Task: estimate the PBEsol result for Ti2RhAl3 [P3m1].
Answer: formation enthalpy -0.32 eV/atom

In experiments on unstrained BN (hexagonal (h-BN), P63/mmc), a = 2.504, c = 6.666 Å. In experiments on unstrained BN (hexagonal, P63/mmc), the density is 2.255 g/cm³ (specific gravity).
Task: estimate the r²SCAN+rVV10 result for hexagonal BN (-1.5% uniaxial strain along [1-100]).
Answer: unit-cell parameter a 2.475 Å, calculated density 2.359 g/cc, ⟨d<sub>NN</sub>⟩ 1.428 Å, shortest B–neighbor distance in the first coordination shell 1.428 Å, maximum distance from B to its first-shell neighbors 1.439 Å and ⟨ε<sub>⊥</sub>⟩ 0.180 %

Q: What does vdW-DF3-opt1 give for AgGaSnO<sub>4</sub> [I-4, #82] (on the lattice of AgScSnO4)?
A: The calculated bandgap energy is 0.38 eV.

Q: What does MS-PBEl give for CaPdCuGe<sub>2</sub> [I-4m2, #119]?
A: The electronic DOS in a window of about ±0.2 eV centered on the Fermi energy is 0.431 states/eV per atom.

Task: estimate the MACE-MPA-0 (machine-learned potential) result for Sc2PO [R-3m].
Answer: modulus of rigidity (Hill average) 45.37 GPa, VRH Young's modulus 118.3 GPa, C<sub>11</sub> 142.0 GPa, C<sub>12</sub> 79.58 GPa, C<sub>13</sub> 73.80 GPa and C<sub>33</sub> 164.2 GPa

Experimentally, SrSiN2 (P21/c) has a volume of 13.71 Å³/atom (150 K, diffraction).
Q: What does PBEsol give for SrSiN<sub>2</sub> [I-42d, #122]?
A: The V/N is 13.1 Å^3/atom.

Task: estimate the HSE06 result for Mo2GaC MAX phase [P63/mmc] (+2% uniaxial strain along [1-100]).
Answer: frequency of the lowest Γ-point optical mode (negative values denote imaginary frequencies) 83.47 cm-1

Task: estimate the PBEsol result for Cs<sub>2</sub>SrMg<sub>2</sub>S<sub>4</sub> [C2/m, #12] (+0.8% biaxial strain in the (001) plane).
Answer: V/N 29.1 Å^3/atom

Q: What does TPSS give for MgZr<sub>2</sub>Ti [P4/mmm, #123]?
A: The electronic DOS in a window of about ±0.2 eV centered on the Fermi energy is 0.931 states/eV per atom.

Q: What does HISS+SOC give for Hg<sub>2</sub>Zn<sub>2</sub>SSe<sub>3</sub> [R3m, #160]?
A: The V/N is 24.7 Å^3/atom.

Q: What does PET-OMAD-S (machine-learned potential) give for Li<sub>2</sub>PbGeS<sub>4</sub> [I-42m, #121] (-1.2% uniaxial strain along [001])?
A: The V/N is 20.2 Å^3/atom.

Task: estimate the PBEsol result for Sr<sub>2</sub>ZnCd<sub>3</sub>Ga<sub>2</sub>Si<sub>2</sub> [C2, #5].
Answer: electronic DOS in a window of about ±0.2 eV centered on the Fermi energy 0.244 states/eV per atom

Q: What does EAM (force field) give for Ta<sub>2</sub>NiAl<sub>3</sub> [P6<sub>3</sub>/mmc, #194] (remark: doubtful: it relaxed to a cell whose proportions differ from the given one's by over 8%)?
A: The C<sub>44</sub> is 29.15 GPa, the ν<sub>VRH</sub> is 0.374, the longitudinal wave speed c<sub>L</sub> in a polycrystal is 4.403 km s⁻¹, the transverse elastic wave velocity in the polycrystal is 1.974 km s⁻¹ and the θ<sub>D</sub> from elastic constants is 263.3 K.

Task: estimate the r2SCAN result for KAlS<sub>2</sub> [C2, #5] (remark: doubtful).
Answer: reciprocal of the direction-averaged inverse hole effective mass 2.538 m_0

Q: What does r²SCAN+SOC give for Ag<sub>4</sub>LiI<sub>5</sub> [R-3m, #166] (remark: doubtful: it includes the strain energy of another functional's geometry)?
A: The formation enthalpy is -0.59 eV/atom.

Q: What does SCAN+rVV10 give for TiF [R-3m]?
A: The V/N is 12.9 Å^3/atom.